compound, space group, case, lab value, theory, remark, result
AlMg2N2I, "I-4m2, tetragonal", "neutral vacancy on the N sublattice, 30-atom cell, μi = μi(pure element)", -, r²SCAN, -, formation energy E_f 3.97 eV
MgGeN2, "P3m1, trigonal", "(11-20) surface, film thickness 9.6 Å", -, GGA-PBEsol, -, surface energy per unit area 1.15 J/m²
Ti2GeSi3, "C2, monoclinic", "(100) surface, film thickness 4.2 Å", -, GGA-PBE, doubtful: it includes the strain energy of another functional's geometry, surface energy per unit area 1.55 J/m²
SnGe, F-43m, -, -, PBE+D3, -, DOS near EF (about ±0.4 eV) 0.077 states/eV per atom
rutile SnO2, P42/mnm, "N substituting for O, under +3% of biaxial strain in the (001) plane, 6.25% N", -, GGA-PBEsol, -, total magnetic moment per cell 1 μB; largest atomic spin magnetic moment 0.763 μB
B1 ZnO, -, "(110) surface, film thickness 9.1 Å", "bulk ZnO (hexagonal, P63mc): band gap 3.3 eV", GGA-PBE, doubtful: the gap is so narrow that the bands may be crossed or inverted, calculated Eg^dir 0.065 eV
CrAsBr, "R3m, rhombohedral", "neutral antisite As on the Br sublattice (site 1 of 2), 24-atom cell, μi = μi(pure element)", -, PET-OMat-S (machine-learned potential), -, formation energy E_f 1.74 eV
BiSbTe3, "R3m, rhombohedral", "two-dimensional structure, 2L", -, PET-OMAD-S+D3(BJ) (machine-learned potential), -, cleavage energy 0.77 J/m²
ZrHfCo4Si4, "C2/m, monoclinic", -, -, PET-OMat-S (machine-learned potential), -, K0 180 GPa
In4GaP2As3, R3m, "(11-20) surface, 6.3 Å film", -, PET-OMat-S (machine-learned potential), -, surface energy per unit area 0.49 J/m²
beta-H2NiO2, -, "two-dimensional structure, 3L", "bulk H2NiO2 (P-3m1): band gap 3.5 eV (powder, UV-Vis diffuse reflectance edge)", LDA+U, -, calculated Eg 2.04 eV
BiSnSbTe4, "R3m, rhombohedral", -, -, PW91, doubtful: the gap is so narrow that the bands may be inverted, hole effective mass mh* harmonically averaged over directions 0.064 mₑ
Ni2B, "I4/mcm, tetragonal", "neutral vacancy on the Ni sublattice, calculated in a cell of 24 atoms", -, GGA-PBE, -, DOS near EF (about ±0.4 eV) 0.644 states/eV per atom
GaFeMnAs, "P2_1, monoclinic", "(001) surface, film thickness 14.1 Å", -, GGA-PBEsol, -, net magnetization 0.94 μB/atom
TaNa2O3, "C2/m, monoclinic", "Pb on the Na site (site 2 of 3), site fraction 1/12", -, r²SCAN, -, total magnetic moment per cell 0.999 μB; largest atomic spin magnetic moment 0.144 μB
nickeline (NiAs), "P6_3/mmc, hexagonal", "(11-20) surface, film thickness 3.6 Å", -, GGA-PBEsol, -, surface energy per unit area 0.81 J/m²
ferroelectric TaLiO3, -, "(11-20) surface, film thickness 10.3 Å", -, GGA-PBE, -, CBM depth below vacuum 3.40 eV
Mo2WNbS8, "P1, triclinic", "neutral vacancy on the S sublattice (site 6 of 8), 24-atom cell, μi = μi(pure element)", -, r2SCAN+rVV10, doubtful: it includes the strain energy of another functional's geometry, formation energy E_f 3.11 eV
rock salt SnSe, -, -, volume 27.27 Å³/atom (diffraction), LDA, -, mean atomic volume 25.4 Å³/atom
CsOs2O6, Fd-3m, "neutral Cs vacancy, 36-atom cell", -, GGA-PBEsol, "doubtful: the average over energy may be far from the value at the Fermi level itself, and can even change the other way", DOS near EF (about ±0.4 eV) 0.616 states/eV per atom
MoW, "C2/m, monoclinic", -, -, r²SCAN, -, DOS near EF (about ±0.4 eV) 0.516 states/eV per atom
NiCoSi4, "P4/mmm, tetragonal", "neutral antisite Si on the Co sublattice, calculated in a cell of 24 atoms", -, GGA-PBEsol, -, "avg. 1NN radial relaxation around the defect (+ outward, − inward) 0.115 Å; max. displacement of host atoms 0.115 Å"
Li4MgBi3, I4/mmm, -, -, PET-OMat-S (machine-learned potential), -, G_VRH 16.22 GPa; Hill Young's modulus EH 41.93 GPa; highest zone-center phonon frequency of the computed cell 259.1 cm^-1; νH 0.292; longitudinal sound speed in the polycrystalline material 3.008 km/s; polycrystalline transverse sound velocity 1.629 km/s
zinc blende CdTe, -, -, volume 34.01 Å³/atom (diffraction), MACE-MPA-0 (machine-learned potential), -, mean atomic volume 36.8 Å³/atom
InAl2PAs2, I-4m2, "(100) surface, 6.1 Å film", -, revTPSS, -, CBM depth below vacuum 5.01 eV
In2Ga2BAlAs6, "Cm, monoclinic", -, -, LDA, -, ΔEf -0.16 eV/atom
TiGeSi, "Fdd2, orthorhombic", "(100) surface, film thickness 4.9 Å", -, GGA-PBE, -, ⟨dNN⟩ 2.381 Å; slab thickness d between the centres of the outermost atoms 3.359 Å; shortest interatomic distance d_min 2.315 Å
AlCuSe2, "Amm2, orthorhombic", -, -, LDA, -, DOS near EF (about ±0.4 eV) 0.197 states/eV per atom
TiP-type ZrAs, "P6_3/mmc, hexagonal", -, -, GGA-PBEsol, -, DOS near EF (about ±0.4 eV) 0.333 states/eV per atom
NbTa2N3, "R32, rhombohedral", "neutral vacancy on the Ta sublattice, calculated in a cell of 24 atoms", -, GGA-PBEsol, doubtful, total magnetic moment per cell 1.01 μB
Ga2Se2Te, "R-3m, rhombohedral", -, -, rev-vdW-DF2, -, ΔEf -0.34 eV/atom
NbNaO2, "P6_3/mmc, hexagonal", "(11-20) surface, film thickness 7.4 Å", -, GGA-PBE, -, CBM depth below vacuum 2.55 eV